{"compound": "InGaSe2", "space_group": "P-3m1", "system": "-1.2% biaxial strain in the (0001) plane", "method": "PET-OMAD-S+D3(BJ) (machine-learned potential)", "average volume per atom [Å³ per atom]": 24.7}
{"compound": "Pb2SnTiO6", "space_group": "P4mm", "system": "started as Cm", "method": "PBEsol", "average volume per atom [Å³ per atom]": 13.2}
{"compound": "TiNbGe2", "space_group": "Cmmm", "method": "PBE", "average volume per atom [Å³ per atom]": 16.8}
{"compound": "B2 InRh", "method": "r²SCAN", "average volume per atom [Å³ per atom]": 16.5, "experimental value": "volume 16.32 Å³/atom (diffraction)"}
{"compound": "MoReTe4", "space_group": "P-6m2", "method": "rVV10", "average volume per atom [Å³ per atom]": 27.0}
{"compound": "ordered Ge0.75Si0.25", "space_group": "R3m", "system": "-2.25% biaxial strain in the (0001) plane", "method": "LDA", "average volume per atom [Å³ per atom]": 20.8}
{"compound": "Sr2CaRu3O9", "space_group": "Cmmm", "method": "LDA", "average volume per atom [Å³ per atom]": 11.5}
{"compound": "Cd2InAl3O8", "space_group": "Cm", "method": "PBEsol", "average volume per atom [Å³ per atom]": 11.4}
{"compound": "theta-alumina", "space_group": "C2/m", "system": "+1.2% uniaxial strain along [001]", "method": "MACE-MPA-0 (machine-learned potential)", "average volume per atom [Å³ per atom]": 9.7, "experimental value": "unstrained Al2O3 (C2/m): volume 9.37 Å³/atom (diffraction)"}
{"compound": "AgCuIn2Se2S2", "space_group": "P-4", "system": "+0.8% biaxial strain in the (100) plane", "method": "PBE", "average volume per atom [Å³ per atom]": 25.3}
{"compound": "ordered Hf0.5Ti0.5Si", "space_group": "Pmn2_1", "system": "+1% uniaxial strain along [100]", "method": "SevenNet-0 (machine-learned potential)", "average volume per atom [Å³ per atom]": 16.1}
{"compound": "Li2Ga", "space_group": "Cmcm", "method": "r²SCAN", "remark": "doubtful", "average volume per atom [Å³ per atom]": 15.1, "experimental value": "volume 15.83 Å³/atom (diffraction)"}
{"compound": "HfNiGe5", "space_group": "P4/mmm", "method": "MACE-MPA-0 (machine-learned potential)", "average volume per atom [Å³ per atom]": 18.0}
{"compound": "GeSi2", "space_group": "Cm", "system": "+2% uniaxial strain along [100]", "method": "Tersoff (force field)", "average volume per atom [Å³ per atom]": 21.1}
{"compound": "fluorite-type cobalt disilicide", "system": "at 4 GPa", "method": "GFN1-xTB (tight binding)", "average volume per atom [Å³ per atom]": 13.4, "experimental value": "CoSi2 (Fm-3m) at ambient pressure: volume 12.87 Å³/atom (diffraction)"}
{"compound": "GaAlNAs", "space_group": "P3m1", "system": "-3% biaxial strain in the (0001) plane", "method": "PET-MAD-S 1.6 (machine-learned potential)", "average volume per atom [Å³ per atom]": 15.8}